DFT results

We ran r²SCAN on Mg2GaBiO6 (space group #146) and found that its formation energy is -2.03 eV/atom.
We ran optB88-vdW on W4Se3STe4 (space group Pm) and found that its formation energy is -0.26 eV/atom.
When Zr3NbC4 (space group #65) is calculated with PBEsol, the formation energy is -0.88 eV/atom.
We ran HSE06 on EuY2O4I (space group #123) and found that its formation energy is -3.11 eV/atom.
When MgIrRhAl (space group #216) is calculated with MS2, the formation energy is -0.72 eV/atom.
When Ge2BiGaTe5 (space group #8) is calculated with PET-OMat-S (machine-learned potential), the formation energy is -0.11 eV/atom.
When Ga2Al2In3P7 (space group #44) is calculated with r²SCAN, the formation energy is -0.51 eV/atom.
We ran MS-PBEl on TiIrCuAl6 (space group #99) and found that its formation energy is -0.24 eV/atom.
When CsInSe2 (space group C2/c) is calculated with PET-MAD-S 1.6 (machine-learned potential), the formation energy is -1.13 eV/atom.
We ran r2SCAN-L on BaAuAs (space group #187) and found that its formation energy is -1.01 eV/atom.
We ran PBEsol on Mn3Ga2Al (space group #65) and found that its formation energy is -0.18 eV/atom.
When MoIn4 (space group #229) is calculated with WC, the formation energy is 0.06 eV/atom.
When ScIn3Ga2N6 (space group P3m1) is calculated with BLYP (remark: doubtful: it includes the strain energy of another functional's geometry), the formation energy is -0.25 eV/atom.
We ran r2SCAN+SOC on NbW2Pd3 (space group #123) and found that its formation energy is 0.01 eV/atom.
When BaSrCu4O4 (space group #119) is calculated with r²SCAN, the formation energy is -1.53 eV/atom.
When BaYTe2 (space group #123) is calculated with r²SCAN, the formation energy is -1.65 eV/atom.
We ran MS-B86bl on Y2RuNi (space group #123) and found that its formation energy is -0.33 eV/atom.
We ran N12 on ZnSc2InN (space group P4/mmm) and found that its formation energy is -0.67 eV/atom.
We ran mBEEF on AgInSn (space group #186) (remark: doubtful: it includes the strain energy of another functional's geometry) and found that its formation energy is 0.00 eV/atom.
We ran LAK on FeNiCu2 (space group I-4m2) (remark: doubtful: it includes the strain energy of another functional's geometry) and found that its formation energy is 0.09 eV/atom.
When ordered Hf0.75Zr0.25N (space group #65) is calculated with PBEsol, the formation energy is -1.89 eV/atom.
We ran rSCAN on Ir2ZnGe (space group #225) and found that its formation energy is -0.22 eV/atom.
We ran optB88-vdW on Sc4Ag4Al3In (space group #44) (remark: doubtful: it includes the strain energy of another functional's geometry) and found that its formation energy is -0.39 eV/atom.
When TiCuGe (space group #189) is calculated with PET-MAD-S 1.6 (machine-learned potential), the formation energy is -0.45 eV/atom.
We ran HSE06+D3(BJ) on Te2PtS6 (space group #12) and found that its formation energy is -0.15 eV/atom.
We ran HSE06 on CsRb3C4N4 (space group #42) and found that its formation energy is -0.29 eV/atom.
When Al2B4As3P3 (space group Cm) is calculated with PET-OMat-S (machine-learned potential), the formation energy is -0.10 eV/atom.
We ran PET-MAD-S 1.6 (machine-learned potential) on Bi2GeS (space group #122) and found that its formation energy is 0.23 eV/atom.
When CsSnAlF6 (space group P1) is calculated with r²SCAN (remark: doubtful), the formation energy is -3.21 eV/atom.
When Li2Nb2Se3Te (space group P3m1) is calculated with MS-PBEl, the formation energy is -0.98 eV/atom.
When NaHCl2 (space group Pnnm) is calculated with r2SCAN+D3(BJ)-ATM, the formation energy is -1.38 eV/atom.
Measurements on CdS (F-43m) find a formation enthalpy of -147.6 kJ/mol (powder, 298 K, oxide melt drop solution calorimetry). We ran RPA@r2SCAN on zinc-blende CdS (space group #216) and found that its formation energy is -0.86 eV/atom.